GaAl5SbAs5 (Pmm2) | DFT-LDA (remark: doubtful: it includes the strain energy of another functional's geometry) | ΔE_f: -0.40 eV per atom
RuNi2Si2 (I4/mmm) | DFT (PBEsol) | mean atomic volume: 12.1 Å³ per atom
Al1 As1 Ga6 Sb6 (R3m), +2% biaxial strain parallel to (0001), zero out-of-plane strain | DFT (PBEsol) | density of electronic states g(E) within roughly 0.4 eV on either side of the Fermi level: 0.067 states/eV per atom | total energy per atom referenced to zero strain: 8.358 meV per atom | half-trace of the in-plane stress tensor (compression negative): 2.404 GPa
PdCo2Sn2 (Pmma) | MACE-MPA-0 (machine-learned potential) | B_0: 130 GPa
Ba1 Ge1 O8 S2 (R-3m) | r2SCAN meta-GGA | calculated lowest direct bandgap: 4.471 eV
N1 O3 Sr2 Ta1 (Immm), +3% biaxial strain parallel to (001), zero out-of-plane strain | PET-OMat-S (machine-learned potential) | total energy per atom referenced to zero strain: 25.67 meV per atom | half-trace of the in-plane stress tensor (compression negative): 8.395 GPa
Au2 Mn1 Pt9 (P4/mmm) | DFT (PBEsol) | lattice parameter along the a axis: 3.918 Å | c-axis length: 11.84 Å | volumetric mass density: 20.15 g/cc | mean nearest-neighbor separation: 2.744 Å | shortest Mn nearest-neighbour distance: 2.718 Å | longest center-to-vertex distance in the Mn coordination polyhedron: 2.770 Å
C10H4I2N4S4 (P21/c) | DFT-LDA (remark: doubtful: it includes the strain energy of another functional's geometry) | ΔE_f: 0.13 eV per atom
Ca2 Rh3 Ti1 (R-3m) | r2SCAN meta-GGA | density of electronic states g(E) within roughly 0.2 eV on either side of the Fermi level: 0.751 states/eV per atom
cubic perovskite LaCuO3 | DFT-LDA | mean atomic volume: 10.8 Å³ per atom; vs experiment: LaCuO3 (P4/mmm): volume 11.59 Å³/atom (diffraction)
Cd2 Hg3 S2 Se2 Te1 (Pm), under 3 GPa pressure | r2SCAN meta-GGA | mean atomic volume: 27.3 Å³ per atom
Nb1 Sb1 Zr2 (Ama2) | PET-OMAD-S (machine-learned potential) | mean atomic volume: 20.1 Å³ per atom
Bi (I4/mmm) | HSE06 hybrid DFT | mean atomic volume: 30.2 Å³ per atom; vs experiment: Bi (R-3m): volume 35.07 Å³/atom (78 K, diffraction)
Au1 Mg1 Sb1 (F-43m), +2% isotropic strain within the (001) plane | r2SCAN meta-GGA | mean atomic volume: 22.9 Å³ per atom
ramsdellite titanium(IV) oxide (Pnma), uniaxial [010] strain of +3%, laterally clamped | HSE06 hybrid DFT | mean nearest-neighbor separation: 1.889 Å | shortest Ti nearest-neighbour distance: 1.874 Å | longest center-to-vertex distance in the Ti coordination polyhedron: 2.039 Å
Cd1 Ni2 Ta1 (P4/mmm) | PET-OMat-S (machine-learned potential) | mean atomic volume: 15.2 Å³ per atom
Cr3Pd7 (C2/m), no spin | OFR2 (remark: doubtful: it includes the strain energy of another functional's geometry) | total energy with respect to the ferromagnetically initialized calculation: 539.6 meV per Cr atom
C6HF5O (Cc), -3% uniaxial strain along [100], other dimensions held | HSE06+D3(BJ) | calculated electronic band gap: 4.33 eV
Nb1 Ni5 (F-43m), under 3 GPa pressure | MACE-MPA-0 (machine-learned potential) | mean atomic volume: 11.9 Å³ per atom
Sc2GeO5 (C2/c) | SG4 | electron band mass: 0.87 m0
K1 Sb1 Sr1 (P4/nmm) | PET-OMAD-S+D3(BJ) (machine-learned potential) (remark: without LO-TO splitting) | ω_max(Γ): 151 cm⁻¹
barium ferroniobate (P4/mmm), P4/mmm symmetry prior to optimization | HSEsol | highest spin moment of any atom: 4.226 μ_B
Ir1 Mg2 Pt9 (P4/mmm) | HSE06 hybrid DFT | calculated electronic band gap: 0.00 eV
Mo2 Nb1 Pt1 Te8 (P2/m) | PET-OMat-S (machine-learned potential) (remark: doubtful: it includes the strain energy of another functional's geometry) | ΔE_f: -0.15 eV per atom